| Crystal | Symmetry | System | Method | Remark | Result | observed |
|---|---|---|---|---|---|---|
| BiMgBaI | R-3m | - | hybrid DFT (HSE06) | - | computed layer band gap 1.76 eV | - |
| orthorhombic PbCsBr3 | Pnma | (1 0 0) facet, Br-terminated, with Cs beneath, from the bulk band edges | r2SCAN+rVV10 | - | ionization potential 6.34 eV | PbCsBr3 (orthorhombic perovskite, Pnma): ionisation energy 6.53 eV (film, UPS with fitted band onset) |
| baddeleyite (ZrO2) | - | nearest-neighbor F_i–Ca_Zr pair | hybrid DFT (HSE06) | Ca_Zr–F_i(-1) can rearrange into a lower defect; the host may rearrange around Ca_Zr–F_i(-1); Ca_Zr–F_i can rearrange into a lower defect | transition level above valence band (-1/-3) 2.10 eV; transition level below conduction band (-1/-3) 3.11 eV | - |
| monoclinic HfO2 | P21/c | Al on Hf's site next to Zr on Hf's site | hybrid DFT (HSE06) | - | transition level above valence band (0/-1) 0.82 eV; transition level below conduction band (0/-1) 4.87 eV | - |
| Ni2BaS4 | P2_1/m | (1 0 0) facet, Ba-terminated, with 2 S beneath, from the bulk band edges | hybrid DFT (HSE06) | - | electron affinity 2.65 eV | - |
| GdTixAl1−xO3 (x = 0.625) | Pnma | random alloy | r2SCAN+U | - | volume 11.3 Å³ per atom | - |
| γ-Ca2SiO4 | Pnma | Va_O defect, position 8d, fractional coordinates 0.16, 0.56, 0.3, growth limit with the lowest E_form for this defect | r2SCAN with HSE06 band edges | further charges may be stable | formation energy with Fermi level at valence band top (charge +2) -5.32 eV; formation energy with Fermi level at valence band top (charge +1) -2.08 eV; formation energy with Fermi level at valence band top (charge 0) 1.16 eV | - |
| stannite ZnCu2GeSe4 | - | F_Se defect | r2SCAN with HSE06 band edges | - | transition level above valence band (+1/-1) 0.47 eV; transition level below conduction band (+1/-1) 0.33 eV | - |
| SnGeO4 | Cmmm | Ge on Sn's site | r2SCAN with HSE06 band edges | - | zero phonon line (electron capture at charge +1) 2.39 eV; relaxation energy (electron capture at charge +1) 1.18 eV; mean phonon energy (electron capture at charge +1) 56 meV; lower bound on the Huang Rhys factor (electron capture at charge +1) 21.1; classical barrier to nonradiative capture (electron capture at charge +1) 0.31 eV; emission peak if radiative (electron capture at charge +1) 1.21 eV | - |
| GaNa3S3 | P2_1/c | (1 0 -2) facet, Na-terminated, with Na beneath, from the bulk band edges | hybrid DFT (HSE06) | - | electron affinity 1.24 eV | - |
| hexagonal La2O3 | P-3m1 | nearest-neighbor Zr_La–Si_La pair | DFT (r2SCAN) | the host may rearrange around Si_La–Zr_La(0); the host may rearrange around Si_La–Zr_La(-2) | transition level above valence band (0/-2) 4.06 eV | - |
| Sc2SbS | Pnma | neutral Va_Sb defect, in the antimony-rich limit | DFT (r2SCAN) | - | formation energy 3.85 eV | - |